Simulation summary

1. wurtzite zinc oxide, under uniaxial strain of +1% in the [11-20] direction, other dimensions fixed: PET-MAD-S 1.6 (machine-learned potential) (remark: without LO-TO splitting) maximum zone-center phonon frequency (no LO-TO splitting) 537 cm⁻¹ [measured: ZnO (P63mc): highest zone-centre phonon = 552 cm⁻¹ (the silent B1 mode, at 10 K, by inelastic neutron scattering, on a single crystal)]